Experimentally, Pb5S2I6 (C2/m) has an optical gap of 2.0 eV (approximate value, reflection spectra). DD-r2SCANH with spin-orbit coupling gives Pb5S2I6 (C2/m) (on the r2SCAN+rVV10 structure) a calculated smallest valence-to-conduction band separation at the same k-point of 2.31 eV.
Experimentally, Al2Ca3Si3O12 (Ia-3d) has a static permittivity of 8.53 (grossular, 298 K). revPBE predicts that cubic Al2Ca3Si3O12 (Ia-3d) has a total (electronic + ionic) dielectric constant of 10.1.
In the lab, KAg2SbS3 (P-1) shows a volume of 24.70 Å³/atom (293 K, diffraction). r2SCAN0 predicts that KAg2SbS3 (P-1) has an average volume per atom of 25.2 Å³/atom.
r2SCAN+D4 gives monoclinic Mg7Si4O16H2 (C2) a length of lattice vector a of 10.162 Å, a b-axis lattice constant of 11.568 Å, a cell parameter along the c axis of 5.654 Å and a lattice parameter β of 126.41 degrees.
When LaScO3 (Pnma) is measured, the volume is 13.31 Å³/atom (diffraction). BEEF-vdW gives orthorhombic LaScO3 (Pnma) an average volume per atom of 13.7 Å³/atom.
r2SCAN+D4 gives spinel V2MnO4 a modulus of elasticity in shear (isotropic) of 47.2 GPa, a polycrystalline elastic modulus E of 130 GPa, a Poisson coefficient ν in the isotropic approximation of 0.379, a second-order elastic constant C11 of 218 GPa, a second-order elastic constant C12 of 161 GPa and a second-order elastic constant C13 of 161 GPa.
optB86b-vdW predicts that monoclinic MnCuO2 (C2/m) has a second-order elastic constant C33 of 370 GPa, a second-order elastic constant C44 of 28.1 GPa and a second-order elastic constant C66 of 39.5 GPa.
revPBE+D3 predicts that CuSe3Br (Pmna) has a second-order elastic constant C33 of 77.0 GPa, a second-order elastic constant C44 of 20.0 GPa and a second-order elastic constant C66 of 15.7 GPa.